Task: estimate the PBE+D3(BJ) result for rhombohedral SSb2Te2 in R3m, #160 (+1.5% biaxial strain in the (0001) plane).
Answer: calculated lowest direct bandgap 0.334 eV

Task: estimate the PBE0 result for rock-salt CaSe in Fm-3m (+2.4% uniaxial strain along [111], other dimensions held).
Answer: calculated lowest direct bandgap 4.806 eV
In experiments on unstrained CaSe (Fm-3m), the smallest direct gap is 4.9 eV.

Q: What does PBE0@PBE give for ZnSiN2 in R3m (-2.4% biaxial strain in the (0001) plane)?
A: The calculated lowest direct bandgap is 3.064 eV.

Q: What does PBE give for tetragonal Br2CsGeI in P4/mmm, #123?
A: The calculated lowest direct bandgap is 0.611 eV.

Q: What does PBE give for Zn4S3Se in P3m1 (+1% uniaxial strain along [0001])?
A: The calculated lowest direct bandgap is 1.761 eV.

Task: estimate the PBE+D3(BJ) result for GeC in R-3m (at 1.5 GPa).
Answer: calculated lowest direct bandgap 0.781 eV

Task: estimate the HSE06@PBE result for tetragonal HfO3Sr in I4/mcm, #140.
Answer: calculated lowest direct bandgap 5.886 eV
When HfO3Sr (Pnma) is measured, the band gap is 6.1 eV (film, spectroscopic ellipsometry).

Task: estimate the PBE result for tetragonal ordered Ge0.5Si0.5C in P-4m2, #115.
Answer: calculated lowest direct bandgap 1.966 eV